Simulation summary

crystal  symmetry  case  functional  remark  result  measured
rock-salt ZrN  Fm-3m  -  vdW-DF-cx  without LO-TO splitting  highest Γ-point phonon frequency 497 cm-1  -
Mo2SeS3  -  2D sheet  HSE06@PBE  -  conduction band minimum below the vacuum level 3.6 eV  -
Zr3Si5C8  No. 81  +1.5% biaxial strain in the (100) plane  LDA  doubtful: the gap is so narrow that the bands may be inverted  direction-averaged hole mass mh (harmonic mean) 0.695 m0  -
rock-salt HfC  No. 225  -  LDA  -  DOS within ~0.2 eV of EF 0.145 states/eV per atom  -
WMoP2Br2  No. 187  at 1 GPa  rev-vdW-DF2  -  DOS within ~0.2 eV of EF 0.959 states/eV per atom  -
HfTiZr2O8  No. 111  -2% uniaxial strain along [001]  PBEsol  -  mean atomic volume 11 A^3/atom  -
chalcopyrite AgGaSe2  -  -  PBEsol  without LO-TO splitting  highest Γ-point phonon frequency 236 cm-1  highest zone-centre phonon = 254.8 cm⁻¹ (Raman scattering)
RuCuAl  No. 216  +1.5% biaxial strain in the (111) plane  vdW-DF2  -  energy difference ΔE with respect to the unstrained lattice 1.108 meV atom⁻¹; direction-averaged in-plane stress σip (positive for tension) 1.101 GPa  -
Bi2Te3  -  2D sheet  HSE06  -  calculated VBM–CBM gap 1.4 eV  -
Cd3Zn3Ga2  No. 38  -  MACE-MPA-0 (machine-learned potential)  without LO-TO splitting  highest Γ-point phonon frequency 170 cm-1  -
Si2GeSn  No. 156  at 1 GPa  PBE  -  lowest Γ-point phonon frequency excluding acoustic modes (imaginary reported as negative) 54.95 cm-1  -
Mg2Zn3O5  No. 119  +1.5% uniaxial strain along [001]  LDA  -  average electron effective mass 0.23 m0  -
YLuO3  No. 156  -2% biaxial strain in the (11-20) plane  PET-MAD-S 1.6 (machine-learned potential)  -  energy difference ΔE with respect to the unstrained lattice 6.611 meV atom⁻¹; direction-averaged in-plane stress σip (positive for tension) -4.109 GPa  -
Pb2SbNbO6  No. 25  -  PBE  -  average electron effective mass 0.52 m0  -
Bi2Sb2S3Te3  No. 8  -0.75% uniaxial strain along [010]  PBE+D3(BJ)  -  mean atomic volume 29 A^3/atom  -
trigonal Te  P3221  +1.6% biaxial strain in the (0001) plane  rev-vdW-DF2  without LO-TO splitting  highest Γ-point phonon frequency 127 cm-1  unstrained Te (P3221): highest zone-centre phonon = 141 cm⁻¹ (Raman at room temperature)
CdZn3O4  No. 8  +2% uniaxial strain along [100]  PBE  doubtful: the gap is so narrow that the bands may be inverted  direction-averaged hole mass mh (harmonic mean) 0.221 m0  -
LaPt3Ga2  No. 191  -  MACE-MPA-0 (machine-learned potential)  -  mean atomic volume 19 A^3/atom  -
CdZn3Se2Te2  No. 6  at 0.5 GPa  LDA  doubtful  direction-averaged hole mass mh (harmonic mean) 0.441 m0  -
B1-MoN  No. 225  -  PET-OMat-S (machine-learned potential)  -  formation energy -0.1 eV/atom  MoN (phase not stated): formation enthalpy = -17 kcal/mol
CdHgS2  P3m1  +1.5% biaxial strain in the (0001) plane  PET-OMAD-S (machine-learned potential)  -  energy difference ΔE with respect to the unstrained lattice 3.243 meV atom⁻¹; direction-averaged in-plane stress σip (positive for tension) 1.385 GPa  -
HfTiVN3  No. 156  -  PW91  -  mean atomic volume 10 A^3/atom  -
Ta3S4  C2/m  +2% uniaxial strain along [100]  PET-OMat-S (machine-learned potential)  -  energy difference ΔE with respect to the unstrained lattice 2.874 meV atom⁻¹; uniaxial tensile stress (negative in compression) 2.618 GPa  -
8H-ZnS  P63mc  -0.75% uniaxial strain along [0001]  Stillinger-Weber (force field)  -  mean atomic volume 20 A^3/atom  unstrained ZnS (8-layer polytype, P63mc): volume = 19.71 Å³/atom (diffraction)
ScAlN2  No. 59  -  PBE  -  formation energy -1.5 eV/atom  -
CoSi  Pmmn  -  MACE-MPA-0 (machine-learned potential)  -  mean atomic volume 11 A^3/atom  -
MnFePtNi9  No. 156  -  PBE  -  mean atomic volume 12 A^3/atom  -
WMn3Co4P4  Pm  -  PBE  -  minimum distance from Co to its nearest neighbors 2.189 angstrom; maximum distance from Co to its first-shell neighbors 2.733 angstrom  -
AgAuSn8  No. 21  -  r2SCAN  -  mean atomic volume 26 A^3/atom  -
Cd4HfSnO8  No. 10  at 5 GPa  PBE  -  mean atomic volume 13 A^3/atom  -
LaSc2LuO6  No. 146  -  r²SCAN+D3(BJ)-ATM  -  elastic constant C33 191.3 GPa; elastic constant C44 74.98 GPa  -
AuZn2  No. 139  -  vdW-DF-cx  -  mean atomic volume 15 A^3/atom  -